Task: estimate the DFT-r2SCAN result for InAlN2 in I-42d.
Answer: formation enthalpy -0.9 eV/atom

Q: What does rev-vdW-DF2 give for ordered ReS0.25Te1.75 in P3m1?
A: The formation enthalpy is 0.2 eV/atom.

Task: estimate the DFT-PBEsol result for a two-dimensional crystal of WSe2.
Answer: formation enthalpy -0.5 eV/atom

Q: What does DFT (LDA) give for Mg2Pt3Zn in R-3m (remark: doubtful: it includes the strain energy of another functional's geometry)?
A: The formation enthalpy is -0.6 eV/atom.

Task: estimate the SevenNet-l3i5+D3(BJ) (machine-learned potential) result for ordered MoS1.25Se0.75 in Pm (Pm configuration, 25% heteroatomic pairs).
Answer: formation enthalpy -0.9 eV/atom

Task: estimate the DFT-PBEsol result for NbAs in I41md.
Answer: formation enthalpy -0.7 eV/atom

Task: estimate the SevenNet-0 (machine-learned potential) result for NiAg in Pm-3m.
Answer: formation enthalpy 0.3 eV/atom

Q: What does PET-MAD-S 1.6 (machine-learned potential) give for Na6Cl5I in Cmmm?
A: The formation enthalpy is -2.0 eV/atom.

Q: What does LAK give for HfW2Si6 in C222 (remark: doubtful: it includes the strain energy of another functional's geometry)?
A: The formation enthalpy is -0.2 eV/atom.

Task: estimate the PET-OMat-S (machine-learned potential) result for B2 CoTi in Pm-3m.
Answer: formation enthalpy -0.4 eV/atom
In experiments on it, the formation enthalpy is -82.6 kJ/mol (298 K, direct synthesis calorimetry).

Task: estimate the LAK result for ordered HfGe0.5Si0.5O4 in I-4m2.
Answer: formation enthalpy -3.2 eV/atom

Task: estimate the optB88-vdW result for ordered Mo0.75W0.25S2 in Imm2.
Answer: formation enthalpy -1.1 eV/atom

Task: estimate the DFT-r2SCAN result for Ir2GaAs in P-6m2 (remark: doubtful: it includes the strain energy of another functional's geometry).
Answer: formation enthalpy -0.3 eV/atom

Task: estimate the PW91 result for rutile VO2 (in the ferromagnetic phase).
Answer: formation enthalpy -2.4 eV/atom
Measurements on VO2 (tetragonal, P42/mnm) find a formation enthalpy of -713 kJ/mol, or -2.46 eV/atom.

Q: What does MACE-MPA-0 (machine-learned potential) give for ordered ZnZr0.5Ti0.5O3 in R-3 (R-3 configuration, 100% heteroatomic pairs)?
A: The formation enthalpy is -2.6 eV/atom.

Task: estimate the PET-OMat-S (machine-learned potential) result for MgCuSbBr in P4/mmm.
Answer: formation enthalpy -0.2 eV/atom